First-principles data

PbSi₂N₄ (space group #6) was studied in DFT-PBEsol, where its density equals 6.230 g/cm³, its mean distance to the nearest neighbour equals 1.830 Å, its lattice constant a equals 7.611 Å, its lattice constant b equals 3.091 Å, its lattice constant c equals 8.059 Å and its β of the conventional cell equals 116.1 °.

Within DFT-r2SCAN, Ru2TaNbO8 (space group Immm) is found to have a density of states within about 0.4 eV of the Fermi level of 0.573 states/eV per atom.

Within rVV10, a neutral vacant Bi site (VBi) in SnBiSbTe₄ (space group #12) (supercell of 42 atoms) is found to have a mean outward shift of the defect site's first shell of neighbours of -0.063 Å and a largest shift of a host atom of 0.264 Å.

Within DFT-PBEsol, Al₅In₃O₁₂ (space group #1) is found to have a density of 5.837 g/cm³, a mean distance to the nearest neighbour of 1.921 Å, a lattice constant a of 5.018 Å, a lattice constant b of 5.174 Å, a lattice constant c of 7.359 Å and a mean distance from In to its 6 nearest neighbours of 2.217 Å.

A neutral Mg-on-Zn antisite in MgZnO2 (space group R3m) (28-atom cell) was studied in optB88-vdW, where its theoretical widest gap near the Fermi level equals 2.050 eV and its theoretical gap between filled and empty levels equals 2.050 eV. In experiments on Mg0.5Zn0.5O (alloy), the band gap is 4.5 eV (film, metastable solid solution).

Within PET-OMat-S (machine-learned potential), a Nb atom occupying a Zr lattice site (NbZr) (next to 12 Al, 1 Ca and 3 Zr) in SrCaZr₂Al₈ (space group #160) (1/8 substitution) is found to have a substitution energy of 0.96 eV.

niobia (space group #63) was studied in DFT-PBEsol, where its formation energy equals -2.68 eV/atom. Experimentally, Nb2O5 (high-temperature form, P2/m) has a formation enthalpy of -454 kcal/mol (298 K).

Within DFT-PBE, a neutral vacant Te site (VTe) in magnesium telluride (space group #181) (in the magnesium-rich limit, using a cell of 24 atoms) is found to have a formation energy of 1.83 eV.

Within rev-vdW-DF2, a freestanding sheet of I-copper tungsten sulfide (space group #121) (number of layers: 2) is found to have an ionization energy of 5.87 eV.

Within PBE0@PBE, a freestanding sheet of hexagonal gallium(II) sulfide (number of layers: 2) is found to have a theoretical smallest direct gap of 3.815 eV. When bulk GaS (P63/mmc) is measured, the smallest direct gap is 2.79 eV (powder, diffuse reflectance).

A N atom occupying an O lattice site (NO) (next to 2 Ir and 1 Ti) in TiIr₂NbO₈ (space group #65) (1/16 substitution) was studied in DFT-r2SCAN, where its lattice constant a equals 6.533 Å, its lattice constant b equals 6.527 Å, its lattice constant c equals 6.224 Å, its mean distance from the doped site to its 3 nearest neighbours equals 1.974 Å and its change in volume per atom equals 0.375 %.

Within rSCAN, MnNiAs₂O₆ (space group #160) is found to have a theoretical band gap of 0.87 eV.

The (11-20) surface of SrLa (space group P-6m2) (3.9 Å film) was studied in DFT-PBE, where its work function equals 2.62 eV.

Within DFT-PBEsol, a Ge atom occupying a Si lattice site (GeSi) (site 3 of 4) in LaPtInSi₂ (space group #25) (25% Ge substitution) is found to have a density of states within about 0.4 eV of the Fermi level of 0.367 states/eV per atom.

the TiMo₅ (101) surface (space group #123) (film thickness 12.0 Å) was studied in EAM (force field), where its surface energy equals 2.32 J/m2.

Within LDA (VWN), the rutile stannic oxide (100) surface (space group #136) (film thickness 11.9 Å) is found to have a theoretical smallest direct gap of 1.407 eV. As measured, SnO2 (P42/mnm) has a band gap of 3.5 eV (n-type electrode).

Within PBE+D3, the magnesia (001) surface (film thickness 10.6 Å) is found to have an electron affinity of 1.57 eV. As measured, MgO (Fm-3m) has an electron affinity of 1.2 eV.

Within DFT-PBE, Hf3Zr (space group Imm2) is found to have a density of 11.47 g/cm³, a mean distance to the nearest neighbour of 3.139 Å, a lattice constant a of 3.208 Å, a lattice constant b of 10.17 Å, a lattice constant c of 5.562 Å and a mean distance from Hf to its 12 nearest neighbours of 3.177 Å.

Within PET-OMAD-S (machine-learned potential), Pb2SeTe (space group R-3m) is found to have a volume of 30.9 Å³/atom.

Sn substituting for As (site 1 of 3) in In2Ga2PAs3 (space group R3m) (1 in 12) was studied in DFT-PBE, where its lattice constant a equals 4.185 Å, its lattice constant c equals 41.58 Å, its mean distance from the doped site to its 4 nearest neighbours equals 2.716 Å and its change in volume per atom equals 1.476 %.

A neutral vacant Na site (VNa) (site 2 of 2) in beta-sodium disulfide (in the sodium-rich limit, using a cell of 32 atoms) was studied in DFT-PBE (remark: doubtful: it includes the strain energy of another functional's geometry), where its formation energy equals 2.36 eV.

A neutral Al interstitial (Alᵢ) in Ga₅AlN₆ (space group #157) (supercell of 36 atoms) was studied in DFT-PBE, where its largest shift of a host atom equals 1.184 Å.

A freestanding sheet of 1T-titanium diselenide (1L) was studied in DFT (LDA), where its density of states within about 0.2 eV of the Fermi level equals 0.322 states/eV per atom.

Within WC, the SiGe (100) surface (space group #40) (9.8 Å film with H-terminated surfaces) is found to have an electron affinity of 3.39 eV.